## tetragonal lead(II) oxide (PbO) (space group No. 129), nanosheet, 4L
HSE06 results
theoretical direct gap Eg,dir: 2.892 eV
measured: bulk PbO (P4/nmm): smallest direct gap = 2.84 eV (300 K, optical absorption)